DFT results

compound; space group; method; shear modulus μ [GPa]; Young's modulus [GPa]; experimental value
Ni2FeSn; Fm-3m; r2SCAN; 45; 124; -
tetragonal C5H4; I-42m; r²SCAN+rVV10; 24; 60; -
orthorhombic hafnium selenide (Hf3Se); Cmcm; r2SCAN; 51; 134; -
Li5Mg3GeN5; P1; r2SCAN; 72; 172; -
tetragonal Zn9Be2Mn2As2Te10; P4_2/nmc; r²SCAN+rVV10; 29; 73; -
Ca3MnAsF5; P63mc; r²SCAN+U; 33; 86; -
tetragonal tantalum oxide (Ta5O7); P4/mmm; r²SCAN+rVV10; 113; 294; -
rhombohedral gold indium oxide (AuInO2); R-3m; r2SCAN; 36; 99; -
cubic titanium manganese carbide (Ti3Mn3C); Fd-3m; PBEsol; 102; 265; -
dolomite calcium magnesium carbonate; -; r2SCAN; 48; 123; shear modulus = 45.7 GPa (295 K, Voigt-Reuss-Hill average of measured elastic constants), Young's modulus = 116.6 GPa (dolomite)
trigonal TiIBr; P3m1; r²SCAN+D4; 10; 24; -
rhombohedral Ru2SeS3; R-3; r²SCAN+rVV10; 122; 298; -